{"formula": "CoCu", "sg": "P-6m2", "case": "(11-20) surface, 7.4 Å film", "xc": "GGA-PBE", "E_vac − EF [eV]": 3.9}
{"formula": "W3Ti5Si6Ge2", "sg": "Pmm2", "case": "As substituting for Si (next to 2 Ge, 4 Si, 3 Ti and 3 W), 16.7% As", "xc": "GGA-PBEsol", "electronic DOS in a window of about ±0.4 eV centered on the Fermi energy [states/eV per atom]": 0.496}
{"formula": "ordered Hf0.5Ti0.5Si2", "sg": "Amm2, no. 38", "case": "neutral silicon vacancy (site 2 of 4), 30-atom cell, from the pure elements", "xc": "MACE-MPA-0 (machine-learned potential)", "E_form [eV]": 1.0}
{"formula": "Cd3Be2S5", "sg": "Cm", "case": "Se substituting for S (site 5 of 5), 1 in 15", "xc": "GGA-PBE", "length of lattice vector a [angstrom]": 6.722, "unit cell dimension b [angstrom]": 3.881, "c lattice constant [angstrom]": 16.53, "average distance from the impurity site to the 4 nearest atoms [angstrom]": 2.608, "lattice volume change on a per-atom basis [%]": 1.025}
{"formula": "SeTeTi", "case": "atomically thin sheet", "xc": "r²SCAN", "in-plane ⟨Y2D⟩ [N/m]": 65.14}
{"formula": "α-GeSe", "sg": "Pnma", "case": "sheet, 1 layer", "xc": "HSE", "electron affinity [eV]": 3.2, "experiment": "GeSe (Pnma): electron affinity 4.27 eV (ionisation energy less the band gap)"}
{"formula": "Ge4Si", "sg": "C2/m", "case": "(100) surface, 11.5 Å film, hydrogen-capped", "xc": "LDA", "electron affinity [eV]": 3.5}
{"formula": "LiH", "sg": "Fm-3m", "case": "(110) surface, 14.1 Å film", "xc": "PBE+D3", "electron affinity [eV]": 1.3}
{"formula": "potassium indium arsenide (K6InAs3)", "sg": "P2_1/m, no. 11", "xc": "GGA-PBE", "ΔEf [eV/atom]": -0.4}
{"formula": "Al2In2N6ScY", "sg": "C2, no. 5", "xc": "PET-OMAD-S (machine-learned potential)", "ΔEf [eV/atom]": -0.9}
{"formula": "magnesium telluride (MgTe)", "sg": "P6_422, no. 181", "xc": "r²SCAN", "length of lattice vector a [angstrom]": 4.446, "c lattice constant [angstrom]": 10.50}
{"formula": "ordered Mg0.5Hg0.5I2", "sg": "P2_1/m, no. 11", "xc": "PET-OMAD-S+D3(BJ) (machine-learned potential)", "ΔEf [eV/atom]": -0.9}
{"formula": "AsGa2N", "sg": "P-4m2, no. 115", "case": "neutral nitrogen vacancy, 32-atom cell", "xc": "PBE+D3(BJ)", "calculated HOMO-LUMO gap [eV]": 0.000}
{"formula": "MnP2SnSe4S2", "case": "sheet", "xc": "LDA", "average electron effective mass [m_0]": 1.20}
{"formula": "InGa2N3", "sg": "Imm2", "case": "(010) surface, 5.0 Å film", "xc": "MACE-MPA-0 (machine-learned potential)", "surface energy γ [J m⁻²]": 1.5}
{"formula": "Nb-W-Mo compound NbWMo2", "sg": "Cmm2, no. 35", "case": "(010) slab, 6.8 Å film", "xc": "PET-MAD-S 1.6 (machine-learned potential)", "surface energy γ [J m⁻²]": 2.9}